[HSE06] hexagonal MoO3 (#176): calculated energy gap = 4.28 eV; vs measured: MoO3 (orthorhombic layered, Pnma): band gap 3.0 eV
[HSE06] Ag2HgSiSe4 (Pc): calculated energy gap = 1.40 eV
[HSE06] rhombohedral CdNaF3 (#161): calculated energy gap = 5.62 eV
[HSE06] monoclinic Y2CaTe4 (#10): calculated energy gap = 1.23 eV
[r2SCAN+rVV10] trigonal Be10P2Se7 (#156): calculated energy gap = 1.12 eV
[HSE06] orthorhombic NbAgO3 (#46): calculated energy gap = 3.33 eV; vs measured: NbAgO3 (perovskite): band gap 2.8 eV
[HSE06] orthorhombic Tl2PoO3 (#62): calculated energy gap = 2.41 eV
[HSE06] cubic CrSI (#216): calculated energy gap = 1.68 eV
[GW (G₀W₀@r2SCAN)] rhombohedral SnKH3 (#160), start: r²SCAN: calculated energy gap = 4.50 eV
[HSE06] tetragonal GaZn2CuTe4 (#121): calculated energy gap = 1.68 eV
[HSE06] orthorhombic AlGaI2Br2 (#42): calculated energy gap = 4.16 eV
[r²SCAN] hexagonal BiIn2Ni3 (#191): calculated energy gap = 0.00 eV
[GW (G₀W₀@r2SCAN)] Ca2Si (Fm-3m), start: r²SCAN: calculated energy gap = 1.27 eV; vs measured: Ca2Si (Pnma): band gap 0.9 eV (298 K, from conductivity slope or optical absorption edge, not stated which)
[HSE06] AgGa3As2Se2 (P-4m2): calculated energy gap = 1.00 eV
[HSE06] tetragonal PbTeO3: calculated energy gap = 3.83 eV
[DD-r2SCANH with spin-orbit coupling] β-InSe (#194): calculated energy gap = 1.50 eV; vs measured: band gap 1.34 eV (single crystal, 17 K, optical absorption edge)